LDA run on MoZn4 [Im-3m] finished: net spin moment = 0.25 Bohr magnetons per atom
GGA-PBEsol run on Ga2AlAsSe2S [Cm] finished: vL (polycrystal) = 4.070 km s⁻¹, vt (polycrystal) = 2.391 km s⁻¹, θD from the mean sound velocity = 275.2 K
HISS run on Mg3InN3 [P4/mmm] finished: elastic stiffness c33 = 295.7 GPa, elastic stiffness c44 = 22.60 GPa, ν_VRH = 0.356, vL (polycrystal) = 5.910 km s⁻¹, vt (polycrystal) = 2.794 km s⁻¹, θD from the mean sound velocity = 403.5 K
r²SCAN+D4 run on BF2 [P2_1/c], at 2 GPa finished: calculated smallest direct gap = 5.582 eV
MACE-MPA-0 (machine-learned potential) run on HfTa3C2As2 [P3m1] finished: volume = 14.5 Å^3/atom
DD-r²SCANH run on ordered InSe2.5S0.5 [P1] finished: calculated smallest direct gap = 1.677 eV
LDA run on ordered Sc0.25Al0.75N [P3m1], +1% equibiaxial strain in (0001) finished: E_strained − E_unstrained = 2.293 meV per atom, average of the two in-plane principal stresses (tension taken as positive) = 3.338 GPa
GGA-PBEsol run on Ti2RuSi2 [P4/mbm] finished: formation energy per atom = -0.84 eV per atom
r²SCAN+rVV10 run on MnNiPdS6 [P312] (remark: not the ground state) finished: net spin moment = 0.33 Bohr magnetons per atom
HISS+SOC run on TiPTe [Immm], with the lattice vectors of TiPSe finished: density of states N(E) averaged over approximately EF ± 0.2 eV = 0.072 states/eV per atom
GGA-PBEsol run on LaAuN [P4/nmm] finished: electrical resistivity at 300 K = 33.1 μΩ-cm
MS1 run on Ti3VC2Ge2 [P3m1] finished: formation energy per atom = -0.76 eV per atom
HSE06 run on InCdBiBr6 [P312] finished: calculated bandgap energy = 3.34 eV
WC run on TaNbMn [Imma] (remark: doubtful: it includes the strain energy of another functional's geometry) finished: formation energy per atom = 0.02 eV per atom
HSE06 run on CaSn2Sb [P4/mmm], -4.5% equibiaxial strain in (001) (remark: doubtful) finished: ⟨vF⟩ = 8.911 10⁵ m/s, E_strained − E_unstrained = 28.68 meV per atom
PBEsol+DMFT run on ordered Hf0.5Ti0.5Ta3Si2 [Amm2] finished: calculated bandgap energy = 0.00 eV
GGA-PBEsol run on YCuMnGe2 [I-4m2] finished: volume = 16.6 Å^3/atom
LDA run on NaAlSe2 [C2] finished: electron effective mass = 0.35 m0
LDA run on full-Heusler Co2MnSb, at 3 GPa finished: density of states N(E) averaged over approximately EF ± 0.2 eV = 1.014 states/eV per atom, ⟨vF⟩ = 2.321 10⁵ m/s, spin polarisation near the Fermi level = -52.99 %, maximum site-projected spin moment = 3.252 Bohr magnetons
rVV10 run on 2H-MoTe2 [P63/mmc], -1% uniaxial strain along [0001] finished: volume = 26.4 Å^3/atom [measured: unstrained MoTe2 (P63/mmc): volume 24.96 Å³/atom (diffraction)]
GGA-PBEsol run on Ca2Al2S5 [Ima2] finished: formation energy per atom = -1.54 eV per atom
r²SCAN run on LN-type ZnTiO3, -0.8% uniaxial strain parallel to [1-100] finished: lowest zone-centre optic mode frequency (negative when imaginary) = 128.1 cm^-1, ⟨ε∞⟩ = 5.514, static refractive index n(0) averaged over directions = 2.348
LDA run on cubic ZrO finished: density of states N(E) averaged over approximately EF ± 0.2 eV = 0.472 states/eV per atom, ⟨vF⟩ = 7.680 10⁵ m/s
sX-LDA run on SrO2 [Cmcm] finished: volume = 16.4 Å^3/atom [measured: SrO2 (I4/mmm): volume 13.76 Å³/atom (diffraction)]